At the r²SCAN level, Zr3As4 in I-43d shows a lattice constant a of 8.166 Å, a density of 6.994 g/cm³ and a mean distance to the nearest neighbour of 2.788 Å.
According to MACE-MPA-0 (machine-learned potential), ZnInYLa in F-43m has a volume of 27 Å³/atom.
According to HLE17, RhAuO2 in R-3m has a hole mass (harmonic mean over directions) of 2.493 m_e.
At the PET-OMat-S (machine-learned potential) level, CoNi2Ru2 in Immm shows a bulk modulus of 224 GPa.
At the LDA level, CaMgIn in P4/nmm (at 1 GPa) shows a volume of 26 Å³/atom.
At the GGA-PBEsol level, KNaTl2I4 in P2/m shows a calculated smallest direct gap of 2.616 eV.
According to revTPSS, Bi2Pd in Fm-3m has a volume of 26 Å³/atom. As measured, Bi2Pd (I4/mmm) has a volume of 24.46 Å³/atom (diffraction).
According to HSE, WNbS4 in P2/m has a calculated band gap of 0.0 eV.
According to LDA, VTa2B2 in P4/mbm (on the lattice of VMo2B2) has a density of states within about 0.2 eV of the Fermi level of 0.296 states/eV per atom.
At the r²SCAN level, PbTlTeCl in R3m shows a calculated smallest direct gap of 1.246 eV.
According to OFR2, Ge3C in P63mc has a volume of 17 Å³/atom.
At the GGA-PBEsol level, CuPt2Ir in Pmmm shows a transverse speed of sound in a polycrystal of 2.251 km/s and an elastic Debye temperature of 312.5 K.